Computed values

DFT-PBEsol run on SrCaPCl (space group P4/mmm) finished: volume = 26.1 Å^3/atom
AM05 run on wurtzite AlP, (11-20) surface, 5.8 Å thick finished: ionisation energy = 5.59 eV
PBE+D3 run on AuI (space group P42/ncm, no. 138), biaxially strained by +3% in the (001) plane finished: theoretical largest eigenvalue gap in the neighborhood of the Fermi level = 1.510 eV, theoretical HOMO-LUMO gap = 1.510 eV
DFT-PBE run on CsAlO2 (space group Fd-3m) finished: theoretical largest eigenvalue gap in the neighborhood of the Fermi level = 4.285 eV, theoretical HOMO-LUMO gap = 4.285 eV
PBE+D3(BJ) run on Ti2Te2P (space group R-3m, no. 166), two-dimensional (2D) nanosheet, thickness of 2 layers finished: theoretical E_g = 0.00 eV [experimental value: bulk Ti2Te2P (rhombohedral tetradymite type, R-3m): band gap 0 eV (metallic, no gap)]
HSE06@PBE run on AlInN2 (space group R3m, no. 160), (11-20) surface, 8.3 Å thick finished: EA = 4.07 eV
PBE+D3 run on NaGeN (space group P63mc), (11-20) surface, 6.2 Å film (remark: doubtful: it includes the strain energy of another functional's geometry) finished: surface energy σ = 1.07 J m-2
HSE06@PBE run on wurtzite InP (space group P63mc, no. 186), (10-10) surface, 7.2 Å thick finished: EA = 3.73 eV [experimental value: InP (zinc blende, F-43m): electron affinity 4.38 eV (300 K)]
MACE-MPA-0 (machine-learned potential) run on SnGe4 (space group C2/m, no. 12), (100) surface, H-passivated thin film, t = 18.2 Å finished: excess energy per unit surface area vs. the bulk and free H2 molecules = 0.387 J m-2
PBE+D3(BJ) run on Sn4S3Se5 (space group Pm, no. 6), two-dimensional (2D) nanosheet, 1 monolayer finished: cleavage energy = 0.34 J m-2
rev-vdW-DF2 run on Mo2S3Se (space group P3m1) finished: theoretical largest eigenvalue gap in the neighborhood of the Fermi level = 0.773 eV, theoretical HOMO-LUMO gap = 0.773 eV [experimental value: Mo2S3Se (alloy, P63/mmc): optical gap 1.79 eV (1 layer, photoluminescence)]
DFT-PBEsol run on Cs2Mg2Br3I3 (space group P-6m2), Al substituting for Mg, 1 in 6 finished: substitutional energy = 2.53 eV